First-principles data

AlAg [P-3m1, #164] by PBEsol → elastic modulus C33 158.8 GPa, elastic modulus C44 17.48 GPa, ν_VRH 0.385, v_L (polycrystal) 4.435 km/s, isotropic aggregate V_S 1.917 km/s, Debye temperature from elastic wave velocities 254.2 K
hexagonal diamond Si by PBEsol → elastic modulus C33 211.8 GPa, elastic modulus C44 47.48 GPa, ν_VRH 0.232, theoretical Vickers hardness (H_v, empirical model) 9.207 GPa, v_L (polycrystal) 8.659 km/s, isotropic aggregate V_S 5.114 km/s; vs measured: Si (Fd-3m): Vickers hardness 11.7 GPa (175 g load), longitudinal speed of sound 8.4 km/s (298 K), transverse speed of sound 5.41 km/s; Si (diamond, Fd-3m): Poisson's ratio 0.27 (single crystal, 300 K)
MgNaAs [P4/nmm, #129] by PBEsol → elastic modulus C33 66.21 GPa, elastic modulus C44 16.00 GPa, ν_VRH 0.250, v_L (polycrystal) 4.626 km/s, isotropic aggregate V_S 2.670 km/s, Debye temperature from elastic wave velocities 311.4 K
VTaN2 [P-6m2, #187] by PBEsol → elastic modulus C33 886.9 GPa, elastic modulus C44 252.2 GPa, ν_VRH 0.209, v_L (polycrystal) 7.832 km/s, isotropic aggregate V_S 4.751 km/s, Debye temperature from elastic wave velocities 735.5 K
ZrTi2TaN4 [P4mm] by PBEsol → elastic modulus C33 601.0 GPa, elastic modulus C44 126.1 GPa, ν_VRH 0.261, v_L (polycrystal) 7.801 km/s, isotropic aggregate V_S 4.435 km/s, Debye temperature from elastic wave velocities 674.8 K
GaBP2 [P-4m2, #115], under biaxial strain of -0.5% in the (001) plane by PBEsol → elastic modulus C33 235.3 GPa, elastic modulus C44 101.0 GPa, E_strain 0.679 meV per atom, direction-averaged in-plane stress σ_ip (positive for tension) -1.178 GPa, ν_VRH 0.217, v_L (polycrystal) 7.789 km/s
beta-Li3N by PBEsol → elastic modulus C33 180.4 GPa, elastic modulus C44 43.89 GPa, ν_VRH 0.218, v_L (polycrystal) 8.783 km/s, isotropic aggregate V_S 5.276 km/s, Debye temperature from elastic wave velocities 853.8 K; vs measured: Li3N (alpha, hexagonal, P6/mmm): Debye temperature 670 K (single crystal, calorimetric, heat-pulse relaxation calorimetry)
Nb2Si2C3 [I4/mmm, #139] by PBEsol → elastic modulus C33 430.8 GPa, elastic modulus C44 66.60 GPa, ν_VRH 0.293, v_L (polycrystal) 7.777 km/s, isotropic aggregate V_S 4.210 km/s, Debye temperature from elastic wave velocities 625.8 K